{"compound": "TaNi6In", "space_group": "P4/mmm", "method": "DFT-r2SCAN", "formation energy from the elements [eV per atom]": -0.24}
{"compound": "tetragonal O3PbTi", "method": "DFT-r2SCAN", "remark": "with a line 86% as strong at 513 cm⁻¹", "phonon frequency ω of the strongest Raman-active mode with ω > 50 cm⁻¹ [cm^-1]": 248}
{"compound": "stannite CdCu2SiTe4", "system": "temperature: 600, bands: hse06, doping: 19", "method": "Boltzmann transport at a constant relaxation time (r2SCAN's bands fitted to HSE06's, with spin-orbit coupling)", "thermoelectric power from the band structure alone for 10¹⁹ electrons/cm³ at 600 K [uV/K]": -287, "transport effective mass at an electron density of 10¹⁹ cm⁻³ and 600 K [m_e]": 0.25, "electron Fermi-surface complexity factor (carrier density 10¹⁹ cm⁻³, T = 600 K)": 2.5, "doping-optimized n-type power factor at 600 K for a 10 fs scattering time [μW/(cm K²)]": 14.8, "doping-optimised n-type power factor along the most favourable axis at 600 K for a 10 fs scattering time [μW/(cm K²)]": 16.9, "ratio of the maximum n-type power factor along the best axis to the worst-axis power factor at the same carrier concentration and 600 K": 1.6}
{"compound": "sulvanite-type Cu3NbS4", "method": "DFT-r2SCAN", "average volume per atom [Å³/atom]": 20.6, "measured": "volume = 20.80 Å³/atom (294 K, diffraction)"}
{"compound": "N4YZr3", "space_group": "Pm-3m", "method": "DFT-PBEsol", "ω_log [meV]": 33.1, "λL (clean limit) [nm]": 33, "ξ_clean [nm]": 162, "superconducting gap anisotropy on the Fermi surface [%]": 48, "λ⟨ω²⟩ [meV²]": 984}
{"compound": "Al4Fe7Ga", "space_group": "P-3m1", "method": "DFT-r2SCAN", "formation energy from the elements [eV per atom]": -0.17}
{"compound": "KAuSe2", "space_group": "P4/mbm", "method": "phonons at Γ and the response to a field (r2SCAN+rVV10)", "relative permittivity εr (static, AMSET input)": 9.9, "polar phonon effective energy ħω_eff [meV]": 18}
{"compound": "CuGaSnS4", "space_group": "I-4", "method": "DFT-HSE06", "κph(300 K) along a from HSE06 Boltzmann transport calculations [W m⁻¹ K⁻¹]": 8.50, "bb component of the lattice thermal conductivity tensor at 300 K (BTE with HSE06 force constants) [W m⁻¹ K⁻¹]": 8.50, "HSE06 lattice thermal conductivity κ_lat in the c direction at 300 K from the phonon Boltzmann equation [W m⁻¹ K⁻¹]": 11.83, "Λ50 at 300 K (phonon BTE, HSE06) [nm]": 146.1, "HSE06-BTE average κ_lat at 300 K with no isotope scattering [W m⁻¹ K⁻¹]": 9.83, "HSE06-BTE ratio of four-phonon to total scattering for heat-conducting modes at T = 300 K [%]": 21.0}
{"compound": "Fe5Ge", "space_group": "P-3m1", "method": "DFT-PBEsol", "average phonon-limited current spin polarization [%]": 42, "phonon-limited current spin polarization P, maximized over direction [%]": 58, "unsigned mean current spin polarisation with phonon scattering alone [%]": 42, "e-ph-limited resistivity at 300 K, minimised over current direction [μΩ-cm]": 23.84}
{"compound": "C2NbZr", "space_group": "R-3m", "system": "spin-orbit: if heavy", "method": "anisotropic Eliashberg theory in r2SCAN", "Tc (anisotropic Eliashberg, r2SCAN, any SOC correction included) [K]": 6.9}
{"compound": "Ag2CuFeO4", "space_group": "P2/m", "method": "r2SCAN+U", "average volume per atom [Å³/atom]": 12.1}
{"compound": "CaHf3N4", "space_group": "Pm-3m", "method": "DFT-r2SCAN", "average volume per atom [Å³/atom]": 12.0}
{"compound": "GeO5Pb3", "space_group": "P21", "method": "r2SCAN+rVV10", "average volume per atom [Å³/atom]": 16.6, "measured": "volume = 16.69 Å³/atom (diffraction)"}
{"compound": "N2V3(110)", "space_group": "Pmn21", "method": "DFT-PBEsol", "E_surf [J m⁻²]": 2.71}
{"compound": "GeSc6Se5(10-1)", "space_group": "C2/m", "method": "DFT-PBEsol", "E_surf [J m⁻²]": 0.61}
{"compound": "KNbS2", "space_group": "P63/mmc", "method": "DFT-HSE06", "calculated energy band gap [eV]": 1.36}
{"compound": "BaCdGa4O8", "space_group": "Imm2", "method": "DFT-r2SCAN", "average volume per atom [Å³/atom]": 13.7}
{"compound": "Bi2CaZn(102)", "space_group": "P4/nmm", "method": "DFT-r2SCAN", "E_vac − EF [eV]": 3.73}
{"compound": "Nb2O13Se4", "space_group": "Pc", "method": "DFT-r2SCAN", "G [GPa]": 24, "Young's modulus (Y) [GPa]": 58}
{"compound": "Ca3Fe2O12SiZr2", "space_group": "I41/acd", "method": "DFT-r2SCAN", "G [GPa]": 64, "Young's modulus (Y) [GPa]": 165}
{"compound": "PrGaC", "space_group": "C2/m", "method": "Meep, on r2SCAN", "dense-line contrast of the mask [%]": 95.4, "mask-induced best-focus difference between two pitches [nm]": 7.6}
{"compound": "In2K2O6Pb", "space_group": "C2/m", "system": "temperature: 900, bands: hse06, doping: 19", "method": "Boltzmann transport with scattering in proportion to the density of states (r2SCAN's bands fitted to HSE06's, with spin-orbit coupling)", "n-type Seebeck coefficient S (10¹⁹ cm⁻³, 900 K, DOS-proportional scattering) [uV/K]": -271, "p-type Seebeck coefficient S (10¹⁹ cm⁻³, 900 K, DOS-proportional scattering) [uV/K]": 698}
{"compound": "AuCsTe", "space_group": "Pmma", "system": "carriers: electrons", "method": "PBEsol, with the gap widened to HSE06's", "electronic dielectric constant with a scissor shift to the HSE06 band gap": 5.5, "static dielectric constant ε0 with a scissor correction to the HSE06 gap": 9.1}
{"compound": "CaF2-type NiSi2", "method": "DFT-PBEsol", "ρ_calc [g/cc]": 4.88, "E_hull (compound itself excluded from the hull) [meV per atom]": -44, "DOS(EF) [per eV per atom]": 0.29, "measured": "density = 4.83 g/cm³"}